Computed values

Crystal	Space group	System	expt.	Functional	Remark	Result
Mo3WSe2Te6	Cm, No. 8	neutral Se-on-Te antisite (SeTe) (site 4 of 6), 24-atom simulation cell	-	BEEF-vdW	-	calculated maximum gap around the Fermi energy 0.539 eV; calculated E_LUMO − E_HOMO 0.539 eV
Ru3Ca2O8	P1, No. 1	Ir dopant on a Ru site (IrRu) (site 2 of 3), 1 of 6 replaced	-	HSE06	doubtful: the run may have ended in a false, metastable or unconverged electronic or spin state	calculated maximum gap around the Fermi energy 1.501 eV; calculated E_LUMO − E_HOMO 1.501 eV; total spin magnetic moment of the cell 3 μ_B; largest atomic spin magnetic moment 0.963 μ_B
Ge6STe5	P1, No. 1	neutral Li interstitial defect (Li_i), 24-atom simulation cell	-	HSE06	-	calculated maximum gap around the Fermi energy 0.353 eV; calculated E_LUMO − E_HOMO 0.000 eV
2H-ZnSe	-	Mn dopant on a Zn site (MnZn), 1 of 18 replaced	undoped ZnSe (wurtzite, P63mc): band gap = 2.8 eV	HSE06	-	calculated maximum gap around the Fermi energy 2.295 eV; calculated E_LUMO − E_HOMO 2.295 eV; total spin magnetic moment of the cell 5 μ_B; largest atomic spin magnetic moment 4.529 μ_B
ordered GaP0.25As0.75	P-4m2, No. 115	S dopant on a P site (SP), 1 of 4 replaced	GaP0.25As0.75 (alloy, F-43m): band gap = 1.72 eV (film, photoluminescence)	PBEsol	-	calculated maximum gap around the Fermi energy 0.524 eV; calculated E_LUMO − E_HOMO 0.000 eV
NaRbSe	P4/nmm, No. 129	-	-	M05-2X	-	calculated maximum gap around the Fermi energy 5.078 eV; calculated E_LUMO − E_HOMO 5.078 eV
Ga4NP3	Pmm2	-	-	HSE06	-	calculated maximum gap around the Fermi energy 0.650 eV; calculated E_LUMO − E_HOMO 0.650 eV
anti-Ruddlesden–Popper Bi2Ca4O	-	S dopant on an O site (SO), 1 of 5 replaced	-	HSE06	-	calculated maximum gap around the Fermi energy 1.482 eV; calculated E_LUMO − E_HOMO 1.482 eV
ordered CdS0.6Se0.4	Immm, No. 71	-	-	HSE06	-	calculated maximum gap around the Fermi energy 0.629 eV; calculated E_LUMO − E_HOMO 0.629 eV
ZrMgN2	Pnma, No. 62	Cu dopant on a Mg site (CuMg), 1 of 8 replaced	-	SCAN+rVV10	doubtful	calculated maximum gap around the Fermi energy 0.841 eV
AlScO3 perovskite	Pnma, No. 62	Ge dopant on an Al site (GeAl), x_Ge = 25%	-	LDA	-	calculated maximum gap around the Fermi energy 3.409 eV; calculated E_LUMO − E_HOMO 0.000 eV
ordered Ga0.5Al0.5N	P4/nmm, No. 129	-	-	HSE06	-	calculated maximum gap around the Fermi energy 3.464 eV; calculated E_LUMO − E_HOMO 3.464 eV
moissanite-6H (SiC)	-	Se dopant on a Si site (SeSi) (site 3 of 3), 1 of 24 replaced	undoped SiC (6H, P63mc): band gap = 3.02 eV	HSE06	-	calculated maximum gap around the Fermi energy 1.131 eV; calculated E_LUMO − E_HOMO 0.000 eV
AlGa5P4As2	Pm, No. 6	-	-	HSE06	-	calculated maximum gap around the Fermi energy 2.018 eV; calculated E_LUMO − E_HOMO 2.018 eV
MoMgN2	P63/mmc, No. 194	Ge dopant on a Mg site (GeMg), 1 of 8 replaced	-	AM05	-	calculated maximum gap around the Fermi energy 0.280 eV; calculated E_LUMO − E_HOMO 0.280 eV
TaLaBa2O6	R-3, No. 148	S dopant on an O site (SO), 1 of 18 replaced	-	DD-PBE0	-	calculated maximum gap around the Fermi energy 4.595 eV; calculated E_LUMO − E_HOMO 4.595 eV
wurtzite AlN	P63mc	Nb substituting for Al, 1 in 24	undoped AlN (hexagonal, P63mc): band gap = 6.28 eV (0 K)	r²SCAN+D3(BJ)-ATM	-	calculated maximum gap around the Fermi energy 2.982 eV; calculated E_LUMO − E_HOMO 1.491 eV
SiP	P-3m1, No. 164	Sn dopant on a Si site (SnSi), 1 of 18 replaced	undoped SiP (Cmc21): band gap = 1.71 eV	r²SCAN+D3(BJ)	-	calculated maximum gap around the Fermi energy 0.575 eV; calculated E_LUMO − E_HOMO 0.575 eV
β-MoZnO4	-	Ge dopant on an O site (GeO) (2-fold site), x_Ge = 12.5%	undoped MoZnO4 (wolframite, P2/c): band gap = 3.22 eV	HSE06	-	calculated maximum gap around the Fermi energy 1.494 eV; calculated E_LUMO − E_HOMO 1.494 eV; total spin magnetic moment of the cell 2 μ_B
pseudobrookite Ti2MgO5	-	-	band gap = 3.6 eV (298 K)	MS1	-	calculated maximum gap around the Fermi energy 3.385 eV; calculated E_LUMO − E_HOMO 3.385 eV
ZnHgCdS3	P21, No. 4	-	-	r2SCAN	-	calculated maximum gap around the Fermi energy 1.233 eV; calculated E_LUMO − E_HOMO 1.233 eV
stannite SnCdAg2S4	-	Pb dopant on a Sn site (PbSn), 1 of 4 replaced	-	HSE06	-	calculated maximum gap around the Fermi energy 1.030 eV; calculated E_LUMO − E_HOMO 1.030 eV
CuH3NCl	I213, No. 199	O dopant on a Cl site (OCl), 1 of 8 replaced	-	r2SCAN	-	calculated maximum gap around the Fermi energy 2.575 eV; calculated E_LUMO − E_HOMO 0.000 eV
MoCrF6	R-3, No. 148	neutral vacancy on the Mo sublattice (VMo), 32-atom simulation cell	-	HSE06	doubtful	calculated maximum gap around the Fermi energy 1.075 eV